DFT results

zinc-blende cadmium monosulfide(110) surface in F-43m, 4.2 Å thin film / rSCAN / E_vac − E_CBM: 3.87 eV; vs experiment: CdS (P63mc): electron affinity 4.8 eV (single crystal, photoemission)
lithium bromide, (001) slab, approximately 14 Å thick / DFT (PBE) / E_vac − E_CBM: 1.19 eV
BeZn2S3 in P3m1, (11-20) surface, 3.7 Å film / r2SCAN meta-GGA / E_vac − E_CBM: 2.70 eV
Ge3H, 2D sheet, Cl substitution at the outermost H sites / HSE06 hybrid DFT / E_vac − E_CBM: 5.37 eV
indium(II) selenide in R3m, 2D sheet, 2 layers thick / HSE06@PBE / E_vac − E_CBM: 4.32 eV; vs experiment: InSe (layered, R3m): electron affinity 4.45 eV (few layers)
rutile (titanium(IV) oxide), (110)-oriented surface, 13.0 Å thin film / PBEsol+U / E_vac − E_CBM: 4.98 eV; vs experiment: TiO2 (rutile, P42/mnm): electron affinity 3.9 eV (approximate)
lanthanum lutetium oxide(11-20) surface in P3m1, 5.6 Å thin film / DFT (PBE) / E_vac − E_CBM: 1.50 eV
Cd2Zn2Se3Te in Cm, (010) surface, 8.4 Å film / DFT (PBEsol) / E_vac − E_CBM: 3.96 eV
gallium orthoniobate(010) surface in Cmmm, 10.0 Å thin film / DFT (PBE) / E_vac − E_CBM: 5.47 eV
In3GaSe3S, 2D sheet / optB86b-vdW / E_vac − E_CBM: 4.67 eV
GaAlP2 in R3m, (11-20) surface, 7.8 Å film / r2SCAN meta-GGA / E_vac − E_CBM: 4.20 eV
Al2B3N5(100) surface in C2, 9.4 Å thin film / DFT (PBEsol) / E_vac − E_CBM: 2.18 eV
YIn2GaN4(010) surface in Cm, 8.9 Å thin film / HSE06@PBE / E_vac − E_CBM: 3.56 eV
Ta2O5 in Pmmn, (010) surface, 19.5 Å film / revTPSS / E_vac − E_CBM: 4.59 eV; vs experiment: Ta2O5 (phase not stated): electron affinity 3.3 eV
ZrO2 in Pca21, (100) surface, 7.9 Å film / DFT (PBEsol) / E_vac − E_CBM: 3.77 eV; vs experiment: ZrO2 (phase not stated): electron affinity 2.4 eV
La3SiI5(010) surface in P-1, 8.7 Å thin film / r2SCAN meta-GGA / E_vac − E_CBM: 3.30 eV
InGaTe5 in I-4, (100) surface, 11.9 Å film / DFT (PBEsol) / E_vac − E_CBM: 4.38 eV
SrMg2Bi2(11-20) surface in P-3m1, 7.3 Å thin film / HSE06@PBE / E_vac − E_CBM: 3.44 eV
SnGeO4 in P2/c, (001) surface, 7.6 Å film / HSE06 hybrid DFT / E_vac − E_CBM: 6.26 eV
zinc-blende ZnS(110) surface, 3.9 Å thin film / DFT (PBE) / E_vac − E_CBM: 3.33 eV; vs experiment: electron affinity 3.8 eV ((110) face, photoemission ionisation energy minus band gap)
CdMnBr4, 2D sheet / DFT (PBEsol) / E_vac − E_CBM: 4.42 eV
hafnium(IV) silicate(010) surface in Cmmm, 6.5 Å thin film / DFT (PBEsol) / E_vac − E_CBM: 5.37 eV
sodium tetraselenophosphate(100) surface in P-421c, 11.1 Å thin film / DFT (PBEsol) / E_vac − E_CBM: 3.98 eV
hafnium(IV) oxide(100) surface in Pca21, 5.3 Å thin film / DFT-LDA / E_vac − E_CBM: 3.55 eV; vs experiment: HfO2 (phase not stated): electron affinity 2.7 eV
SnGe2Te3(010) surface in Cm, 4.3 Å thin film / DFT-LDA / E_vac − E_CBM: 4.28 eV
GaAl2As2Sb(11-20) surface in P3m1, 4.1 Å thin film / HSE06 hybrid DFT / E_vac − E_CBM: 3.44 eV
ZrS2, sheet / DFT (PBE) / E_vac − E_CBM: 5.28 eV
In4AlP3As2(11-20) surface in R3m, 6.2 Å thin film / DFT (PBE) / E_vac − E_CBM: 4.53 eV
Y2ScAlO6(11-20) surface in P-6m2, 7.0 Å thin film / r2SCAN meta-GGA / E_vac − E_CBM: 1.63 eV
Si3CGe2(11-20) surface in P3m1, 3.6 Å thin film / DFT (PBE) / E_vac − E_CBM: 4.35 eV
AuTeI(001) surface in P21/c, 14.3 Å thin film / DFT (PBEsol) / E_vac − E_CBM: 4.88 eV
rock-salt magnesium monoxide(110) surface, 4.5 Å thin film / DFT (PBE) / E_vac − E_CBM: 3.20 eV; vs experiment: MgO (rocksalt, Fm-3m): electron affinity 0.85 eV (300 K)